At the r2SCAN+U level, Cr3O2F5 in C2/c, monoclinic shows a computed smallest valence-to-conduction band separation at the same k-point of 1.73 eV.
According to HSEsol, GaTaO4 in Pc, monoclinic has a computed smallest valence-to-conduction band separation at the same k-point of 4.89 eV, a computed band gap with SOC of 4.89 eV, a crystallographic density Dx of 8.74 g/cm3 and an energy relative to competing phases of 22 meV atom⁻¹. In the lab, GaTaO4 (P2/c) shows a band gap of 4.61 eV (powder, diffuse reflectance).
According to DFT-HSE06, antifluorite Na2O has a computed smallest valence-to-conduction band separation at the same k-point of 3.47 eV, a crystallographic density Dx of 2.46 g/cm3 and an energy relative to competing phases of -344 meV atom⁻¹. In the lab, Na2O (Fm-3m) shows a density of 2.39 g/cm³ (298 K).
According to DFT-HSE06, ordered CuGa0.5Al0.5S2 in P-42c, tetragonal has a computed smallest valence-to-conduction band separation at the same k-point of 2.20 eV.
At the DFT-HSE06 level, Si4As2S11 in Amm2 shows a computed smallest valence-to-conduction band separation at the same k-point of 3.48 eV.
According to DFT-HSE06, Zr3O5Te in Pmmn, orthorhombic has a computed smallest valence-to-conduction band separation at the same k-point of 1.73 eV.
According to DFT-HSE06, CaLu2O4 in Cmcm has a computed smallest valence-to-conduction band separation at the same k-point of 5.00 eV and a crystallographic density Dx of 8.01 g/cm3. When CaLu2O4 (CaFe2O4 type, Pnma) is measured, the density is 8.09 g/cm³ (single crystal, X-ray diffraction).
At the DFT-HSE06 level, CsAlSiS4 in I-4, tetragonal shows a computed smallest valence-to-conduction band separation at the same k-point of 4.71 eV.
According to DFT-HSE06, RbPbCl3 in Cmcm, orthorhombic has a computed smallest valence-to-conduction band separation at the same k-point of 4.25 eV.
At the DFT-HSE06 level, CsYCd2Se4 in P3m1 shows a computed smallest valence-to-conduction band separation at the same k-point of 2.28 eV.
At the DFT-PBE level, stibnite (Sb2S3) shows a computed smallest valence-to-conduction band separation at the same k-point of 1.36 eV. Experimentally, Sb2S3 (Pnma) has a smallest direct gap of 1.72 eV (single crystal, optical absorption).
At the DFT-HSE06 level, KLiBe2F6 in C2/c shows a computed smallest valence-to-conduction band separation at the same k-point of 10.09 eV.